Calculated properties

formula, symmetry, system, functional, remark, result, observed
V5Al2C3, R-3m, +4.5% shear strain between [1-100] and [11-20], HSE06, -, DOS within ~0.2 eV of EF 0.364 states/eV per atom; strain energy 10.77 meV per atom; stress in shear 6.832 GPa, -
triclinic ordered LiIn₀.₅Al₀.₅Se₀.₇₅S₁.₂₅, "P1, no. 1", -, HSE06, -, calculated minimum vertical band gap 3.649 eV, -
CsH, Pm-3m, +1% biaxial strain in the (111) plane, PBEsol, -, length of lattice vector a 3.746 Å; density 4.232 g/cm³; ⟨dNN⟩ 3.205 Å; minimum first-shell coordination distance d_min of H 3.205 Å; maximum distance from H to its first-shell neighbors 3.256 Å; lattice strain Δd/d0 of the (111) planes -0.774 %, "unstrained CsH (Pm-3m): a = 3.82 Å (powder, 100 K); unstrained CsH (rock salt, Fm-3m): density 3.41 g/cm³ (X-ray density)"
CrRu2Ir6, C2/m, "+1.6% biaxial strain in the (001) plane, other dimensions held", LDA, -, DOS within ~0.2 eV of EF 0.967 states/eV per atom, -
monoclinic C₆Cl₄O₂, "P2₁/c, no. 14", -1.5% biaxial strain in the (001) plane, HSE06+D3, -, maximum distance from O to its first-shell neighbors 1.212 Å, -
rhombohedral TiVMo₂O₆, "R3, no. 146", +2% uniaxial strain along [0001], r2SCAN, -, length of lattice vector a 4.855 Å; cell parameter along the c axis 15.45 Å; density 6.109 g/cm³; ⟨dNN⟩ 2.007 Å; minimum first-shell coordination distance d_min of Ti 1.972 Å; maximum distance from Ti to its first-shell neighbors 2.110 Å, -
hexagonal WSSe, "P6̄m2, no. 187", P-6m2 order with 0% unlike pairs, rVV10, doubtful: it includes the strain energy of another functional's geometry, energy relative to the ordered P3m1 structure 2.219 meV per atom, -
cubic C₆N₄, "P4̄3m, no. 215", -, rev-vdW-DF2, -, volume per atom 6.5 Å3/atom, -